DFT results

formula  symmetry  case  experiment  method  remark  calculated Eg [eV]
MoP (molybdenum phosphide)  F-43m  -  MoP (P-6m2): band gap 0 eV (a metal, no gap)  PBE  -  0.00
ordered Sn0.125Si0.875  Cm  in the GeSi7 lattice  -  HSE06  doubtful: the step to a band edge, which was taken from another method's bands, may not hold here  0.64
orthorhombic La2TiO5  -  ε_biax = +2% in the (001) plane  -  r2SCAN  -  3.90
Al2B3N2P3  Cm  +1.5% uniaxial strain along [010]  -  LDA  -  0.00
AuCo4GaS8  F-43m  -  -  r2SCAN  -  0.91
ordered MoS1.5Se0.25Te0.25  Pm  at a pressure of 8 GPa  -  GW (G0W0@PBE)  -  0.45
ordered In0.5Ga0.5P0.75As0.25  Pmm2  uniaxial [100] strain of +2%  -  PBEsol  -  0.55
ordered Ta0.5Nb0.5VO5  Pm  at a pressure of 5 GPa  -  HSE03  -  2.73